DFT results

Task: estimate the rVV10 result for C4H10N2S4 (space group P21/c) (at 8 GPa).
Answer: theoretical electronic band gap 0.00 eV

Task: estimate the r2SCAN result for RuW3Ni2Cu2Al8 (space group Fmmm).
Answer: theoretical electronic band gap 0.00 eV

Q: What does HSE06 give for HfMn2Ni9 (space group #123) (+1.5% uniaxial strain along [100], other dimensions held)?
A: The theoretical electronic band gap is 0.00 eV.

Q: What does HISS give for MgVF6 (space group #12) (-2% biaxial strain in the (100) plane)?
A: The theoretical electronic band gap is 3.62 eV.

Q: What does HSE03 give for Ni2RhAl3 (space group #156)?
A: The theoretical electronic band gap is 0.00 eV.

Q: What does TASK give for BaSrO4 (space group C2/m) (at 16 GPa)?
A: The theoretical electronic band gap is 4.08 eV.

Q: What does mBJ give for LuSiO (space group #166)?
A: The theoretical electronic band gap is 1.36 eV.

Q: What does rev-vdW-DF2 give for RhTeCl (space group C2/m) (+1.2% shear strain between [001] and [010])?
A: The theoretical electronic band gap is 0.56 eV.
When unstrained RhTeCl (C2/m) is measured, the band gap is 0.7 eV (295 K, transmission EELS excitation onset).

Q: What does HSE06 give for IrRhZnAl (space group #93)?
A: The theoretical electronic band gap is 0.00 eV.

Q: What does LDA give for Pt3PdNi4 (space group #99)?
A: The theoretical electronic band gap is 0.00 eV.

Q: What does HSEsol give for AgCd2AlSe4 (space group #1)?
A: The theoretical electronic band gap is 1.12 eV.

Q: What does evGW0@r2SCAN give for Ti4Co3IrP4 (space group P-43m)?
A: The theoretical electronic band gap is 1.42 eV.